potassium lanthanum aluminum silicide KLaAl2Si2 [P-3m1] by DFT (r2SCAN) → atomic volume 25.7 A^3/atom
intermetallic Nb2MnCo2Ga [R-3m] by DFT (r2SCAN) → atomic volume 14.0 A^3/atom
Rb2Pb3O7 [P2/m] by r2SCAN+rVV10 → atomic volume 18.1 A^3/atom
NbSeTe [Pmmn] by r2SCAN+D4 → atomic volume 24.5 A^3/atom
potassium barium selenide K2Ba3Se6 [Pmm2] by r2SCAN+rVV10 → atomic volume 34.2 A^3/atom
Be2H2O12S3 [C2] by DFT (PBE) → atomic volume 12.2 A^3/atom
rubidium zirconium bromide Rb2ZrBr6 [Fm-3m] by r2SCAN+rVV10 → atomic volume 33.1 A^3/atom
calcium yttrium telluride CaY2Te4 [R-3m] by DFT (PBE) → atomic volume 35.7 A^3/atom
barium niobium oxide BaNb2O6 [Amm2] by DFT (r2SCAN) → atomic volume 14.4 A^3/atom; vs expt.: BaNb2O6 (P21/c): volume 13.86 Å³/atom (diffraction)
cesium barium chromium fluoride CsBa2Cr2F11 [I4/mmm] by DFT (r2SCAN) → atomic volume 17.2 A^3/atom; vs expt.: volume 17.24 Å³/atom (293 K, diffraction)
chromium palladium phosphide CrPdP [Pnma] by DFT (r2SCAN) → atomic volume 14.1 A^3/atom
cobalt rhodium chloride Co2RhCl6 [Pnnm] by r2SCAN+rVV10 → atomic volume 19.6 A^3/atom
Pb3(PF6)F5 [P1] by r2SCAN+rVV10 → atomic volume 14.0 A^3/atom
strontium copper fluoride SrCuF4 [I4/mcm] by DFT (PBE) → atomic volume 14.8 A^3/atom; vs expt.: volume 14.16 Å³/atom (diffraction)
chalcopyrite AgInSe2 [I-42d] by DFT (PBE) → atomic volume 28.9 A^3/atom; vs expt.: volume 27.00 Å³/atom (diffraction)
Li3AuO2 [Ibam] by HSE06+D3 → atomic volume 9.9 A^3/atom
ytterbium tantalum telluride YbTa2Te4 [Pmm2] by r2SCAN+rVV10 → atomic volume 27.5 A^3/atom
hafnium zirconium iridium antimonide HfZr2Ir3Sb3 [P3m1] by DFT (r2SCAN) → atomic volume 21.0 A^3/atom
intermetallic NiAuBi2 [P-3m1] by DFT (r2SCAN) → atomic volume 22.5 A^3/atom
lithium calcium vanadium nitride Li4Ca3V2N6 [C2/m] by r2SCAN+rVV10 → atomic volume 11.7 A^3/atom
double perovskite BiCl6Cs2Cu by HSEsol → atomic volume 28.1 A^3/atom
CsHgFeF6 [F-43m] by r2SCAN+U → atomic volume 17.4 A^3/atom
alpha-MoO3 [Pnma] by r2SCAN+U → atomic volume 13.0 A^3/atom; vs expt.: volume 12.69 Å³/atom (diffraction)
potassium iron bromide KFeBr4 [I-42m] by r2SCAN+U+rVV10 → atomic volume 34.6 A^3/atom
F5FeNi2O [Pmn21] by r2SCAN+U → atomic volume 11.1 A^3/atom
RbF·H2O [Pnma] by r2SCAN+rVV10 → atomic volume 13.4 A^3/atom
lithium rhenium oxide Li2ReO3 [R-3c] by r2SCAN+rVV10 → atomic volume 8.7 A^3/atom; vs expt.: Li2ReO3 (R3c): volume 8.79 Å³/atom (diffraction)
Ba3In2O5Te [P4/mmm] by hybrid DFT (HSE06) → atomic volume 19.7 A^3/atom
lithium calcium fluoride Li3CaF5 [Cmcm] by DFT (r2SCAN) → atomic volume 9.7 A^3/atom
manganese tin oxide MnSnO2 [Cc] by r2SCAN+U → atomic volume 15.8 A^3/atom
potassium chromium chloride K2CrCl4 [Cmce] by r2SCAN+U → atomic volume 27.7 A^3/atom
C4N4NiZn [P42/mcm] by DFT (r2SCAN) → atomic volume 17.8 A^3/atom